{"compound": "bismuthinite (Bi2S3)", "space_group": "Pnma", "system": "-1.6% uniaxial strain along [001]", "experimental value": "Bi2S3 (Pnma): smallest direct gap 1.7 eV (electrodeposited film)", "method": "rVV10", "calculated smallest valence-to-conduction band gap at the same k-point [eV]": 1.232}
{"compound": "CsKRb2Li4Te4", "space_group": "#107", "method": "GW (G₀W₀@PBEsol)", "calculated smallest valence-to-conduction band gap at the same k-point [eV]": 3.579}
{"compound": "ScGaWO6", "space_group": "#163", "method": "LDA", "calculated smallest valence-to-conduction band gap at the same k-point [eV]": 2.565}
{"compound": "scandium oxysulphide", "space_group": "#164", "method": "LDA", "calculated smallest valence-to-conduction band gap at the same k-point [eV]": 2.800}
{"compound": "Cu2HgZrSe2Te2", "space_group": "#42", "system": "biaxial ε∥ = -1%, (100) plane", "method": "MS0", "calculated smallest valence-to-conduction band gap at the same k-point [eV]": 0.323}
{"compound": "bismuth thiobromide", "space_group": "#11", "system": "biaxial ε∥ = +0.8%, (100) plane", "experimental value": "BiSBr (Pnma): smallest direct gap 1.97 eV (nanostructure, diffuse reflectance)", "method": "SCAN+rVV10", "calculated smallest valence-to-conduction band gap at the same k-point [eV]": 1.895}
{"compound": "tungsten tetrachloride oxide", "space_group": "#79", "system": "biaxial ε∥ = +0.5%, (001) plane", "method": "GLLB-SC", "calculated smallest valence-to-conduction band gap at the same k-point [eV]": 3.329}
{"compound": "α-divanadium pentoxide", "space_group": "#59", "system": "ε_[010] = +3%, uniaxial", "experimental value": "unstrained V2O5 (Pmmn): smallest direct gap 2.3 eV (powder, diffuse reflectance)", "method": "evGW0@r2SCAN", "calculated smallest valence-to-conduction band gap at the same k-point [eV]": 4.360}